Computed values

| formula | symmetry | lab value | functional | V/N [Å³/atom] |
|---|---|---|---|---|
| MnCo | No. 221 | - | r2SCAN | 11 |
| V₅Cr₄Ru | No. 166 | - | r2SCAN | 13 |
| 4H-SrMnO3 | P63/mmc | volume = 11.64 Å³/atom (diffraction) | PBE0 | 12 |
| A15 V₃Al | - | - | r2SCAN | 14 |
| K2NiF4-type Ba₂ZrO₄ | - | volume = 17.16 Å³/atom (diffraction) | r2SCAN | 17 |
| Co3Se4 | C2/m | volume = 16.40 Å³/atom (diffraction) | r²SCAN+rVV10 | 17 |
| Ba₂MgTe₃ | No. 62 | - | r2SCAN | 38 |
| D019 Ti3In | P63/mmc | - | r2SCAN | 18 |
| zircon (ZrSiO₄) | - | volume = 10.95 Å³/atom (diffraction) | r2SCAN | 11 |
| YZn10Al2 | Fmmm | - | r2SCAN | 16 |
| SrPdSb | No. 62 | - | r²SCAN+rVV10 | 25 |
| BaFe₂H₆ | No. 191 | - | r2SCAN | 10 |
| SrZn₂P₂ | No. 164 | - | LAK | 21 |
| YIr₃B₂ | No. 191 | YIr3B2 (C2/m): volume = 13.18 Å³/atom (diffraction) | r2SCAN | 13 |
| Al₂SiSe | No. 122 | - | r2SCAN | 23 |
| Ag2ZnSnS4 | I-42m | - | r2SCAN | 23 |